| Formula | Symmetry | Method | Remark | Result | expt. |
|---|---|---|---|---|---|
| CoFeNiPt | #47 | DFT (PBE) | - | total magnetic moment per atom 1.4 μB/atom | CoFeNiPt (alloy, Fm-3m): saturation moment per atom = 1.452 μB (50 K, isothermal magnetization) |
| CoSe | #194 | DFT (PBE) | doubtful | largest on-site spin moment 0.179 μ_B | - |